Computed values

molybdenum phosphide (MoP) [P-6m2], uniaxial [11-20] strain of -3% by DFT (LDA) → volume 13.8 Å³/atom; vs measured: unstrained MoP (P-6m2): volume 14.35 Å³/atom (diffraction)
copper chromium oxide (CuCr2O4) [Imma] by DFT-PBE → volume 10.3 Å³/atom; vs measured: CuCr2O4 (I41/amd): volume 10.10 Å³/atom (293 K, diffraction)
rock-salt YAs [Fm-3m] by MS2 → volume 24.4 Å³/atom; vs measured: volume 24.21 Å³/atom (diffraction)
Sc4InN5 [C2/m], +1% uniaxial strain along [100] by DFT-PBEsol → volume 11.5 Å³/atom
Sn3S2Se4 [P-3m1], P-3m1 ordered phase, 17% dissimilar pairs by r2SCAN+D3(BJ) → volume 25.2 Å³/atom
Pb2Si2CGe3 [Amm2] by DFT-PBEsol → volume 22.7 Å³/atom
27R-SiC by GFN1-xTB (tight binding) → volume 11.3 Å³/atom; vs measured: volume 10.34 Å³/atom (27-layer polytype, diffraction)
In2Ga4P5As [Cm], uniaxial [100] strain of -2.4% by DFT-PBEsol → volume 21.9 Å³/atom
gadolinium cadmium silicide (Gd2Cd6Si3) [P-62m] by PBE+U → volume 22.2 Å³/atom
manganese palladium telluride (MnPdTe2) [P-3m1], uniaxial [0001] strain of -1.5% by DFT-PBEsol → volume 20.9 Å³/atom
Y3Sc2GaN6 [Cm] by DFT-r2SCAN → volume 12.9 Å³/atom
alpha-V2O5, (100) in-plane biaxial strain of +1.5% by SevenNet-0 (machine-learned potential) (remark: doubtful: it relaxed to a cell whose proportions differ from the given one's by over 8%) → volume 14.8 Å³/atom; vs measured: unstrained V2O5 (Pmmn): volume 12.65 Å³/atom (diffraction)
platinum nickel germanide (PtNi3Ge4) [Pm], (001) in-plane biaxial strain of +1.5% by DFT-PBE → volume 14.7 Å³/atom
PtNiGe [Pm], -1% uniaxial strain along [001] by SevenNet-0 (machine-learned potential) → volume 14.3 Å³/atom
Sb4SeTe5 [Cm], at 4 GPa by PET-MAD-S 1.6+D3(BJ) (machine-learned potential) → volume 28.3 Å³/atom
CGeSi4 [P3m1] by PET-MAD-S 1.6 (machine-learned potential) → volume 17.1 Å³/atom
gold bismuth selenide (AuBiSe4) [P2/m] by DFT-PBEsol → volume 25.2 Å³/atom
Cs2TiF6 [P-3m1] by DFT (LDA) → volume 16.7 Å³/atom; vs measured: volume 18.59 Å³/atom (295 K, diffraction)
Ti4CN3 [Cmmm], (010) in-plane biaxial strain of -0.8% by PET-OMat-S (machine-learned potential) → volume 9.6 Å³/atom
Sn5ZnSSe5 [Pm] by PET-OMat-S (machine-learned potential) → volume 29.5 Å³/atom
Si5Ge2Sn3 [R3m], at 6 GPa by DFT-PBEsol → volume 22.6 Å³/atom
Co2SiO4 [Fd-3m] by DFT-PBEsol → volume 9.3 Å³/atom; vs measured: Co2SiO4 (Pnma): volume 10.54 Å³/atom (diffraction)
tin oxide (SnO2) [P63/mmc] by revTPSS → volume 29.2 Å³/atom; vs measured: SnO2 (P42/mnm): volume 11.92 Å³/atom (diffraction)
ordered Zr0.5Ti0.5S2 [I-4m2] by DFT-PBEsol → volume 21.1 Å³/atom